Calculated properties

| Compound | Symmetry | System | experiment | Theory | Remark | Result |
|---|---|---|---|---|---|---|
| Na2MnO3 | C2/m | - | - | PBE | not the ground state | calculated electronic band gap 1.37 eV |
| Mn3Ru3In2C2 | P4mm | - | - | PBE | doubtful: it includes the strain energy of another functional's geometry | relative energy E_rel (reference: P-4m2 ordering) -11.93 meV per atom |
| Ta6GeSi | Pm-3 | - | - | SevenNet-0 (machine-learned potential) | - | cell volume per atom 17.1 Å³ per atom |
| Hf2Nb3N5 | R-3m | - | - | PET-OMat-S (machine-learned potential) | - | E_f -1.30 eV atom⁻¹ |
| GdScO3 (gadolinium scandate) | P3m1 | - | GdScO3 (Pnma): highest zone-centre phonon = 669 cm⁻¹ (single crystal, polarized Raman scattering at room temperature) | PBE | without LO-TO splitting | maximum zone-center phonon frequency (no LO-TO splitting) 546 cm-1 |
| SrCaPI | Pmm2 | - | - | PBE+D3(BJ) | - | E_f -1.17 eV atom⁻¹ |
| Li2PtPdZn4 | R-3m | - | - | MACE-MPA-0 (machine-learned potential) | - | second-order elastic constant C44 23.16 GPa |
| Ga2Al2NP3 | Pm | - | - | PBE | - | cell volume per atom 18.3 Å³ per atom |
| Zr2MoRh3 | R-3m | -1.5% (0001) biaxial strain | - | PBEsol | - | density of states within about 0.2 eV of the Fermi energy 0.860 states/eV per atom |
| BeSc2P2Se | P-6m2 | - | - | PBE | without LO-TO splitting | maximum zone-center phonon frequency (no LO-TO splitting) 898 cm-1 |
| BAl5N5P | P3m1 | - | - | PBEsol | - | calculated electronic band gap 1.45 eV |
| HgCdSSe | Pmm2 | - | - | PBEsol | - | lowest ω_opt(Γ) (< 0 if imaginary) 29.29 cm-1 |
| Tl2CS | R-3m | - | - | PET-MAD-S 1.6 (machine-learned potential) | - | E_f 0.84 eV atom⁻¹ |
| SrCo2O3 | Cmmm | NM calculation | - | PW91+U | - | density of states within about 0.4 eV of the Fermi energy 0.378 states/eV per atom |
| TiIn3O6 | R3 | - | - | MACE-MPA-0 (machine-learned potential) | - | E_f -2.01 eV atom⁻¹ |
| Cd4SSeTe2 | P-42m | - | - | PBEsol | - | lowest ω_opt(Γ) (< 0 if imaginary) 37.92 cm-1 |